First-principles data

Q: What does HSE06@PBE give for ordered ZrGe$_{0.5}$Si$_{0.5}$O$_{4}$ (I$\bar{4}$) ((001)-plane biaxial strain: -1%)?
A: The calculated band gap is 6.3 eV.

Q: What does GLLB-SC give for cubic double perovskite WCdSr$_{2}$O$_{6}$ (at 2 gigapascals)?
A: The calculated band gap is 5.1 eV.

Task: estimate the HSE06@PBE result for In2Ga3P5 (C2).
Answer: calculated band gap 2.1 eV
Experiment gives Ga0.6In0.4P (alloy, F-43m) an optical gap of 1.85 eV (continuous film 3-3.5 nm thick on GaP(111), ion-implanted and annealed, light absorption edge extrapolation).

Q: What does DFT-HSE06 give for Pb$_{3}$Se$_{2}$Te (C2/m) (ordered C2/m structure)?
A: The calculated band gap is 1.0 eV.

Q: What does r²SCAN+D3(BJ) give for ordered GaP$_{0.2}$As$_{0.8}$ (R3m) ((0001)-plane biaxial strain: +2%)?
A: The calculated band gap is 0.5 eV.
When GaP0.2As0.8 (alloy, F-43m) is measured, the band gap is 1.67 eV (polycrystal, 1e+17 carriers per cm³, 300 K, direct, electroreflectance).

Task: estimate the PBE0@PBE result for ordered In$_{0.25}$Ga$_{0.75}$N (P3m1) ((0001)-plane biaxial strain: +1%).
Answer: calculated band gap 2.3 eV
In experiments on In0.25Ga0.75N (alloy, P63mc), the band gap is 2.55 eV (film, 105 nm, 295 K, optical transmission).

Q: What does r²SCAN+D3(BJ) give for Na$_{5}$PF$_{2}$ (P4/mmm) (at 9 gigapascals)?
A: The calculated band gap is 0.0 eV.

Task: estimate the DFT-PBE result for In$_{7}$P (P$\bar{6}$m2).
Answer: calculated band gap 0.0 eV

Task: estimate the HSE06@PBE result for K2TaNbO6 (P4mm).
Answer: calculated band gap 3.7 eV
In the lab, KTa0.5Nb0.5O3 (alloy) shows a band gap of 3.6 eV.

Task: estimate the WC result for CoSe (P63/mmc).
Answer: calculated band gap 0.0 eV

Q: What does B3LYP give for In2PSb (P3m1) (+1% uniaxial strain along [0001]) (remark: doubtful: the k-mesh, or the interpolation on it, may be too coarse)?
A: The calculated band gap is 0.5 eV.

Task: estimate the HSE06@PBE result for ZB indium monophosphide (-4.5% (001) biaxial strain, out-of-plane dimension fixed).
Answer: calculated band gap 1.6 eV
In the lab, unstrained InP (F-43m) shows a band gap of 1.3 eV (300 K).

Task: estimate the DFT-PBEsol result for t-tellurium (+2.4% (0001) biaxial strain, out-of-plane dimension fixed) (remark: doubtful: the gap is so narrow that the bands may be crossed or inverted).
Answer: calculated band gap 0.0 eV
When unstrained Te (hexagonal, P3121) is measured, the band gap is 0.32 eV (electrical conductivity).

Task: estimate the DFT-HSE06 result for Zn5Se4Te (I-4m2).
Answer: calculated band gap 2.1 eV

Task: estimate the HSE06@PBE result for γ-Si3N4 (Fd-3m) (+0.8% biaxial strain in the (001) plane).
Answer: calculated band gap 4.6 eV
Measurements on unstrained Si3N4 (cubic spinel, Fd-3m) find a band gap of 4.8 eV (powder, soft X-ray absorption and emission spectroscopy).

Task: estimate the DFT-PBEsol result for MoWN (R3m) (at 6 gigapascals).
Answer: calculated band gap 0.0 eV

Q: What does HSE06@PBE give for La4ZrSi2O12 (R-3) (-1.6% biaxial strain in the (0001) plane)?
A: The calculated band gap is 6.2 eV.

Q: What does WC give for bridgmanite (magnesium metasilicate)?
A: The calculated band gap is 6.2 eV.
Experimentally, MgSiO3 (enstatite, Pbca) has a band gap of 8.8 eV (300 K, normal-incidence specular reflectance).

Task: estimate the HSE06@PBE result for ordered ZnS$_{0.5}$Se$_{0.5}$ (P3m1) (+3% (0001) biaxial strain, out-of-plane dimension fixed).
Answer: calculated band gap 2.2 eV

Task: estimate the optB86b-vdW result for Ti6AgAu (I4/mmm).
Answer: calculated band gap 0.0 eV

Task: estimate the DFT-PBEsol result for LiCaGa (P-6m2) (-1.6% biaxial strain in the (0001) plane).
Answer: calculated band gap 0.0 eV

Q: What does GW (G0W0 from PBE) give for CsCl-type caesium bromide?
A: The calculated band gap is 6.9 eV.
When it is measured, the band gap is 7.18 eV.

Task: estimate the RPBE result for body-centered tetragonal elemental tin (I4/mmm).
Answer: calculated band gap 0.0 eV
Measurements on Sn (α) find a band gap of 0.0 eV (300 K, direct).

Task: estimate the HSE06@PBE result for InZn$_{2}$LiSe$_{4}$ (I$\bar{4}$2m) (at 0.5 gigapascals).
Answer: calculated band gap 2.2 eV

Q: What does DFT-PBE give for Sn$_{2}$Ag$_{3}$Li$_{3}$ (R3m) (uniaxial strain ∥ [1$\bar{1}$00]: +1%, transverse dimensions constant)?
A: The calculated band gap is 0.0 eV.

Task: estimate the HSE06@PBE result for ZnCd$_{2}$CaO$_{4}$ (Cm).
Answer: calculated band gap 2.0 eV

Task: estimate the GW (G0W0 from PBE) result for aluminum chloride oxide (Pmmn) (+2% strain applied along the [100] axis).
Answer: calculated band gap 8.5 eV

Task: estimate the r²SCAN+rVV10 result for Sn$_{2}$LaKO$_{6}$ (P4/mmm) ((110)-plane biaxial strain: +2%).
Answer: calculated band gap 2.0 eV

Task: estimate the HSE06@PBE result for Zn$_{3}$STe$_{2}$ (P3m1).
Answer: calculated band gap 1.2 eV

Q: What does DFT (LDA) give for Co$_{2}$Fe$_{3}$ (Fmmm) ((001)-plane biaxial strain: +1.5%)?
A: The calculated band gap is 0.0 eV.

Task: estimate the HSE06@PBE result for ordered InSe$_{0.5}$S$_{0.5}$ (P$\bar{6}$m2).
Answer: calculated band gap 1.2 eV

Q: What does WC give for cubic BaZrO3 (Pm-3m)?
A: The calculated band gap is 3.2 eV.
In experiments on it, the band gap is 5.3 eV (cubic perovskite).